Calculated properties

crystal; space group; case; method; remark; result; observed
tetragonal Zn2PAt(110) surface; No. 122; thickness t = 6.3 Å; HSE06; -; surface energy γ 0.4 J m⁻²; -
trigonal Hg3Zn5S6Se2; No. 156; Ga on the Hg site (Ga_Hg) (site 3 of 3), on 1 of 9 sublattice sites; SOGGA; doubtful: it includes the strain energy of another functional's geometry; substitution energy -0.3 eV; -
tetragonal cadmium diarsenide; No. 98; Nb on the Cd site (Nb_Cd), on 1 of 8 sublattice sites; r2SCAN; -; substitution energy 1.7 eV; -
hexagonal Au2Bi3(0001) surface; No. 194; thickness t = 13.3 Å; r2SCAN; -; E_vac − EF 4.2 eV; -
monoclinic CoIrRu16; No. 12; -; vdW-DF2; -; computed VBM–CBM gap 0.0 eV; -
monoclinic Pd4CuSn(010) surface; No. 12; thickness t = 8.6 Å; r2SCAN; -; surface energy γ 1.5 J m⁻²; -
tetragonal CaY2Zn2(100) surface; No. 127; thickness t = 12.3 Å; LDA; doubtful: it includes the strain energy of another functional's geometry; surface energy γ 1.0 J m⁻²; -
tetragonal TiFe2Al; No. 123; Cd on the Al site (Cd_Al), with 12.5% cadmium; AM05; -; "electronic density of states near the Fermi level (within about 0.4 eV) 0.969 states/eV per atom; net μ_spin per cell 6.707 μB; highest spin moment of any atom 0.639 μB"; -
trigonal KCdBiCl6; No. 149; neutral F interstitial (F_i), 27-atom supercell; PBEsol; -; "computed largest Eg near the Fermi energy 2.957 eV; computed E_gap (HOMO-LUMO) 0.738 eV"; -
hexagonal Mo3Ru5; No. 187; -; r2SCAN+D3(BJ); -; formation energy per atom 0.1 eV atom⁻¹; -
orthorhombic W6PCl17; No. 44; neutral Cl vacancy (V_Cl) (site 6 of 8), 24-atom supercell; SOGGA11; doubtful: the cells may be in different spin or electronic states, so their differences needn't come from the stated change; "computed largest Eg near the Fermi energy 0.381 eV; computed E_gap (HOMO-LUMO) 0.122 eV"; -
orthorhombic NaPd3Si2; No. 44; neutral Na vacancy (V_Na) (site 1 of 2), 36-atom cell, chemical potentials of the pure elements; HSE06; doubtful: it includes the strain energy of another functional's geometry; E_form 1.7 eV; -
cubic uranium trialuminide; No. 221; Si on the Al site (Si_Al), on 1 of 24 sublattice sites; PBEsol; not the ground state; "lattice parameter a 4.207 Å; average bond length at the dopant site (12 nearest neighbors) 2.964 Å; change in average atomic volume -0.728 %"; -
hexagonal VNiP; No. 189; -; LDA; -; electronic density of states near the Fermi level (within about 0.4 eV) 0.941 states/eV per atom; -
In4GaAs2Sb3; I-4m2; neutral Ga-on-In antisite (next to 4 Sb), 30-atom cell; r2SCAN-L; -; computed E_gap (HOMO-LUMO) 0.000 eV; -
orthorhombic Ca2CdO3(001) surface; No. 71; thickness t = 20.0 Å; HSE06; -; ionization potential (IP) 4.1 eV; -
monoclinic AgCd3PS6; No. 9; neutral Ag-on-P antisite defect (Ag_P), 44-atom supercell; WC; -; "computed largest Eg near the Fermi energy 1.157 eV; computed E_gap (HOMO-LUMO) 0.201 eV"; -
tetragonal ordered Zr2Ga0.5Al0.5; No. 124; Zn on the Ga site (Zn_Ga), on 1 of 4 sublattice sites; PBEsol; -; substitution energy 1.1 eV; -
monoclinic Hf3TiS2Se6; No. 5; freestanding sheet, 1-layer-thick film; vdW-DF-C09; -; electron affinity (EA) 5.5 eV; -
trigonal Mg6PtIn2; No. 157; Zn on the Pt site (Zn_Pt), on 1 of 6 sublattice sites; r2SCAN; -; electronic density of states near the Fermi level (within about 0.4 eV) 0.337 states/eV per atom; -
trigonal Zr6N6TeS2; No. 162; -; PET-OMAD-S (machine-learned potential); -; "Hill shear modulus 79.03 GPa; E_VRH 202.8 GPa; maximum zone-centre vibrational frequency of the computational cell 656.0 cm⁻¹; excess enthalpy over a mechanical mixture of P-3m1 Zr2N2Te and P-3m1 Zr2N2S 42.26 meV/atom; Poisson's ratio (Hill) 0.283; longitudinal acoustic velocity (polycrystalline average) 6.558 km/s"; -
rhombohedral ordered GaP0.625Sb0.375; No. 146; neutral P vacancy (V_P) (site 1 of 3), 32-atom supercell; PBEsol; -; computed E_gap (HOMO-LUMO) 0.000 eV; -
NaCrSe2; R3m; -; r2SCAN+SOC; -; net spin moment 0.8 Bohr magnetons per atom; NaCrSe2 (R-3m): saturation moment per atom 0.75 μB (single crystal, in a saturating field, 2 K, SQUID magnetometry)
tetragonal Sr2Cu6As5; No. 139; neutral Cu-on-As antisite defect (Cu_As) (site 2 of 3), 26-atom supercell; r2SCAN; -; electronic density of states near the Fermi level (within about 0.4 eV) 0.275 states/eV per atom; -
Hf3TiN4; Cmmm; Zr substituting for Hf (site 2 of 2), 16.7% Zr; SCAN; -; electronic density of states near the Fermi level (within about 0.4 eV) 0.343 states/eV per atom; -
tetragonal Au9CuIn2; No. 123; Ag on the Au site (Ag_Au) (site 4 of 4), on 1 of 18 sublattice sites; PBEsol; -; substitution energy 0.0 eV; -
Ti2Co3NiSi2Ge2; C2; -; r2SCAN; -; formation energy per atom -0.4 eV atom⁻¹; -
orthorhombic HfVGa; No. 74; Ti on the vanadium site (Ti_V), on 1 of 12 sublattice sites; optB88-vdW; -; electronic density of states near the Fermi level (within about 0.4 eV) 0.923 states/eV per atom; -
orthorhombic PtNi5Al6; No. 47; neutral Al vacancy (V_Al) (next to 6 Al and 8 Ni), 24-atom supercell; SOGGA11; -; electronic density of states near the Fermi level (within about 0.4 eV) 0.518 states/eV per atom; -
orthorhombic silver aluminum oxide; -; H on the O site (H_O) (2-fold site), on 1 of 16 sublattice sites; r2SCAN+rVV10; -; substitution energy 5.2 eV; -
Sc6As3PS2; C2/m; neutral S-on-As antisite (site 1 of 2), 36-atom cell, from the pure elements; PBEsol; -; E_form -1.2 eV; -
Co4Se3S5; R3; -; SevenNet-0 (machine-learned potential); -; "shear sound speed (polycrystalline) 2.908 km/s; Debye temperature from elastic constants 393.6 K"; -